Simulation summary

InAgAu (P6<sub>3</sub>/mmc, hexagonal)
functional: GGA-PBEsol
volume: 18.4 Å³ per atom

ZrHf<sub>2</sub>C<sub>3</sub> (I4/mmm, tetragonal)
functional: GGA-PBE
volume: 12.7 Å³ per atom

thortveitite-type manganese pyrovanadate
functional: r²SCAN
volume: 12.4 Å³ per atom
experiment: volume = 12.85 Å³/atom (diffraction)

ordered Si<sub>0.5</sub>Ge<sub>0.5</sub> (R-3m, rhombohedral), ε<sub>biax</sub> = -1% in the (11-20) plane
functional: LDA
volume: 20.3 Å³ per atom

CdMnSe2 (Cm), +0.8% biaxial strain in the (010) plane
functional: GGA-PBEsol
volume: 26.0 Å³ per atom

FeCo (Cmmm, orthorhombic)
functional: GGA-PBEsol
volume: 10.9 Å³ per atom
experiment: FeCo (Pm-3m): volume = 11.66 Å³/atom (diffraction)

BeH2 (P3121)
functional: SevenNet-l3i5 (machine-learned potential)
volume: 7.5 Å³ per atom
experiment: BeH2 (Ibam): volume = 8.09 Å³/atom (diffraction)

Co<sub>2</sub>Ta<sub>9</sub>S<sub>6</sub> (P-62m, hexagonal)
functional: SevenNet-0 (machine-learned potential)
volume: 18.1 Å³ per atom

Ni<sub>2</sub>Co<sub>5</sub>Fe<sub>9</sub> (P4/mmm, tetragonal)
functional: PET-OMat-S (machine-learned potential)
volume: 11.5 Å³ per atom

ZnSiCl<sub>6</sub> (P3, trigonal)
functional: r²SCAN
volume: 22.1 Å³ per atom

Ba<sub>8</sub>NBi<sub>4</sub>F (C2/m, monoclinic), +0.5% uniaxial deformation along [001]
functional: AM05
volume: 37.9 Å³ per atom

trigonal Se (P3221)
functional: r2SCAN+D3(BJ)
volume: 26.6 Å³ per atom
experiment: volume = 27.10 Å³/atom (diffraction)

Al<sub>3</sub>InNAs<sub>3</sub> (Cm, monoclinic)
functional: GFN1-xTB (tight binding)
volume: 19.5 Å³ per atom

zinc-blende ZnTe, +1.6% uniaxial deformation along [001]
functional: GGA-PBE
volume: 29.7 Å³ per atom
experiment: unstrained ZnTe (F-43m): volume = 28.22 Å³/atom (diffraction)

T-lanthanum cuprate (I4/mmm, tetragonal), ε<sub>biax</sub> = +3% in the (001) plane
functional: GGA-PBE
volume: 14.2 Å³ per atom
experiment: unstrained La2CuO4 (Cmce): volume = 13.63 Å³/atom (diffraction)

AlGa<sub>2</sub>N<sub>3</sub> (Imm2, orthorhombic), +1% uniaxial deformation along [010]
functional: r2SCAN+rVV10+SOC
volume: 11.0 Å³ per atom

LiTaO3 (R-3c), -2% uniaxial strain along [0001]
functional: CHGNet 0.3.0 (machine-learned potential)
volume: 10.9 Å³ per atom
experiment: unstrained LiTaO3 (R3c): volume = 10.57 Å³/atom (293 K, diffraction)

Sr2ZnWO6 (P21/c)
functional: MACE-MPA-0 (machine-learned potential)
volume: 13.1 Å³ per atom
experiment: volume = 12.52 Å³/atom (diffraction)

PbGe (F-43m, cubic), ε<sub>biax</sub> = +0.75% in the (110) plane
functional: GGA-PBE
volume: 33.6 Å³ per atom

ordered Sb<sub>2</sub>Se<sub>0.75</sub>Te<sub>0.25</sub> (P3m1, trigonal), ε<sub>biax</sub> = -1.2% in the (0001) plane
functional: GGA-PBEsol
volume: 27.8 Å³ per atom

GST (Cm, monoclinic)
functional: PET-MAD-S 1.6 (machine-learned potential)
volume: 31.9 Å³ per atom

RuPt<sub>2</sub>CoSi<sub>4</sub> (Pm, monoclinic)
functional: GGA-PBEsol
volume: 13.6 Å³ per atom

ordered Hf<sub>0.25</sub>Ti<sub>0.75</sub>N (Cmmm, orthorhombic), ε<sub>biax</sub> = +1% in the (100) plane
functional: PET-OMat-S (machine-learned potential)
volume: 10.3 Å³ per atom

Na3In (Fm-3m)
functional: PET-OMat-S (machine-learned potential)
volume: 30.2 Å³ per atom

V<sub>2</sub>TiHfN<sub>4</sub> (P2/m, monoclinic), ε<sub>biax</sub> = +2% in the (001) plane
functional: GGA-PBEsol
volume: 9.6 Å³ per atom

tungsten dinitride (P6<sub>3</sub>/mmc, hexagonal)
functional: AM05
volume: 9.4 Å³ per atom
experiment: WN2 (R-3m): volume = 13.18 Å³/atom (diffraction)

Ni<sub>3</sub>PdSi<sub>4</sub> (Pm, monoclinic)
functional: GFN1-xTB (tight binding)
remark: doubtful: it relaxed to a cell whose proportions differ from the given one's by over 8%
volume: 14.4 Å³ per atom

K2SeBr6 (Fm-3m), -1% uniaxial strain along [110]
functional: LDA
volume: 28.9 Å³ per atom
experiment: unstrained K2SeBr6 (Fm-3m): volume = 30.91 Å³/atom (diffraction)

ordered Sn<sub>0.25</sub>Si<sub>0.75</sub>O<sub>2</sub> (C2, monoclinic), ε<sub>biax</sub> = +2% in the (001) plane
functional: GGA-PBE
volume: 17.0 Å³ per atom

AgIn (P4/mmm), +2% biaxial strain in the (110) plane
functional: GGA-PBEsol
volume: 20.1 Å³ per atom

cubic BaSnO3 (Pm-3m)
functional: optB88-vdW
volume: 14.8 Å³ per atom
experiment: volume = 13.87 Å³/atom (diffraction)

Li2CdGeSe4 (I-42m)
functional: SevenNet-l3i5+D3(BJ) (machine-learned potential)
volume: 23.9 Å³ per atom